In the lab, RbO4I (I41/a) at ambient pressure shows a volume of 19.04 Å³/atom (diffraction). With AM05, we obtain for RbO4I (space group F-43m) (at 3 GPa) a cell volume per atom of 21 Å³ per atom.

With PET-OMAD-S (machine-learned potential), we obtain for ordered ScTa0.5Nb0.5N2 (space group P3m1) (P3m1 order with 20% unlike pairs) a cell volume per atom of 11 Å³ per atom.

Calculations on AlFe2BiO6 (space group R3) (-4.5% biaxial strain in the (0001) plane) with MACE-MPA-0 (machine-learned potential) yield a cell volume per atom of 11 Å³ per atom.

Calculations on AgAs (space group P63/mmc) with GGA-PBEsol yield a cell volume per atom of 19 Å³ per atom.

Calculations on ordered Ba0.5Sr0.5ZnOS (space group Amm2) (-2.25% biaxial strain in the (001) plane) with GGA-PBEsol yield a cell volume per atom of 18 Å³ per atom.

With LDA, we obtain for SnSc2Te4 (space group I-4m2) (at 4 GPa) a cell volume per atom of 27 Å³ per atom.

With rigid-ion Morse (force field), we obtain for ilmenite-type ZnGeO3 (space group R-3) (-1% uniaxial strain along [1-100]) a cell volume per atom of 10 Å³ per atom.

With AM05, we obtain for GaFeMo (space group I4mm) (remark: doubtful) a cell volume per atom of 13 Å³ per atom.